Calculated properties

Q: What does MACE-MPA-0 (machine-learned potential) give for PtPdNi2Si2 in P3m1?
A: The mean atomic volume is 13.6 Å3/atom.

Task: estimate the r2SCAN result for a neutral Sc vacancy (site 2 of 3) in Sc3InGa2N6 in Cm (24-atom cell, from the pure elements).
Answer: E_f 9.12 eV

Q: What does PBEsol give for the (11-20) facet of ordered Ga0.5Al0.5N in P3m1, #156 (9.5 Å film)?
A: The VBM depth below vacuum is 5.89 eV.

Q: What does RPBE give for α-WP2?
A: The near-Fermi-level density of states (DOS, window half-width ≈ 0.2 eV) is 0.277 states/eV per atom.

Q: What does PBE give for Re2WO9 in P-3m1, #164?
A: The near-Fermi-level density of states (DOS, window half-width ≈ 0.4 eV) is 0.187 states/eV per atom.

Q: What does HSEsol give for the (110) facet of cubic ZnTe (10.9 Å film)?
A: The calculated minimum direct band gap is 2.401 eV.
When bulk ZnTe (sphalerite, F-43m) is measured, the band gap is 2.25 eV (at Γ).

Q: What does PBEsol give for the (001) facet of MgO in Fm-3m, #225 (12.6 Å film)?
A: The VBM depth below vacuum is 5.27 eV.
Measurements on MgO (Fm-3m) find an ionisation energy of 6.7 eV (MIES).

Task: estimate the PBEsol result for the (11-20) surface of RbPb2AsBr2 in P-6m2 (8.6 Å film).
Answer: VBM depth below vacuum 4.02 eV

Q: What does PBE give for the (100) surface of SrCu2O3 in Cmmm (4.0 Å film)?
A: The work function Φ is 4.40 eV.

Q: What does rVV10 give for a free-standing 2D crystal of AuH4CoO4 in P-1, #2 (1 layer)?
A: The VBM depth below vacuum is 3.57 eV.

Q: What does r2SCAN give for the (111) facet of fluorite-type CoSi2 (12.3 Å film)?
A: The mean nearest-neighbour (NN) spacing is 2.281 Å, the separation of the film's two opposite outermost atomic planes is 10.44 Å and the shortest interatomic distance is 2.264 Å.

Q: What does PET-OMAD-S (machine-learned potential) give for a neutral copper vacancy (site 4 of 5) in Cu7Zn in P2/m, #10 (32-atom cell, Zn-rich)?
A: The E_f is 1.06 eV.

Q: What does r²SCAN+D3(BJ) give for Zr substituting for Y (site 3 of 3) in Y3In2Al2GaN8 in Cm (1 in 6)?
A: The substitution energy E_sub is -0.01 eV.

Task: estimate the PBEsol result for the (0001) facet of Nb3Te4 in P6_3/m, #176 (3.6 Å film).
Answer: work function Φ 4.26 eV

Q: What does MACE-MPA-0 (machine-learned potential) give for a neutral antimony vacancy (site 3 of 3) in a sheet of BiSb3Se4Te2 (20-atom cell, from the pure elements)?
A: The E_f is 1.56 eV.

Task: estimate the PBE result for Y2ScNbO7 in Cm.
Answer: polycrystalline transverse sound velocity 2.943 km s⁻¹ and θ_D from elastic constants 390.7 K

Q: What does PBEsol give for Y3Th in Pm-3m, #221?
A: The bulk modulus B is 45 GPa.

Task: estimate the rev-vdW-DF2 result for a sheet of BiSbTe3 in C2/m (2 layers).
Answer: electron affinity χ 4.58 eV

Q: What does PET-MAD-S 1.6 (machine-learned potential) give for the (001) facet of Zr2Ag in I4/mmm, #139 (17.9 Å film)?
A: The specific surface energy is 2.54 J m-2.

Q: What does PBEsol give for the (11-20) facet of TiTaCN in R3m, #160 (7.7 Å film)?
A: The specific surface energy is 3.32 J m-2.

Q: What does PBE+D3(BJ) give for a sheet of MoSSe in P63mc (3 layers)?
A: The energy of cleavage is 0.64 J m-2.

Task: estimate the PBEsol result for a slab cut parallel to the (001) plane of ordered NiGe0.5Si0.5 (about 12 Å thick (on the ordered crystal's own axes), with Hf for the outermost Ge).
Answer: near-Fermi-level density of states (DOS, window half-width ≈ 0.2 eV) 0.529 states/eV per atom

Q: What does GLLB-SC give for Mg3Se2S in Cmc2_1, #36?
A: The electron effective mass is 0.26 m_0.

Q: What does LDA give for a free-standing 2D crystal of 3R-MoS2 in R3m, #160 (4 layers) (remark: doubtful)?
A: The VBM depth below vacuum is 5.40 eV.
As measured, MoS2 (2H monolayer, P63/mmc) has an ionisation energy of 6.02 eV (monolayer, UPS).

Task: estimate the PBE result for a lead substitutional on gallium in ordered In0.5Ga0.5P0.5As0.5 in R3m, #160 (1 in 7).
Answer: calculated largest spacing between adjacent energy levels near the Fermi level 0.489 eV and calculated ε(lowest unoccupied) − ε(highest occupied) 0.000 eV

Task: estimate the PBE result for the (010) surface of HfZrSi2 in Pmc21 (15.9 Å film).
Answer: specific surface energy 2.27 J m-2

Q: What does rigid-ion Morse (force field) give for the (0001) facet of low quartz (SiO2) (16.4 Å film)?
A: The specific surface energy is 2.59 J m-2.
In the lab, SiO2 (quartz, P3121) shows a mean surface energy of 0.78 J/m² (powder).

Task: estimate the PBE+D3(BJ) result for a sheet of InGaSSe in P-3m1 (1 layer).
Answer: mean nearest-neighbour (NN) spacing 2.514 Å, thickness between the outermost atoms 5.052 Å and a 3.798 Å

Q: What does LDA give for the (010) facet of gamma-AlH3 (3.7 Å film) (remark: doubtful: it includes the strain energy of another functional's geometry)?
A: The specific surface energy is 0.56 J m-2.

Task: estimate the LDA result for the (010) surface of Ge2N2O in Cmc21 (8.7 Å film).
Answer: VBM depth below vacuum 6.75 eV

Task: estimate the r2SCAN result for CsKNaAlH6 in F-43m, #216.
Answer: mean atomic volume 14.5 Å3/atom

Task: estimate the PBE0@PBE result for schiavinatoite (BNbO4).
Answer: calculated bandgap energy 5.39 eV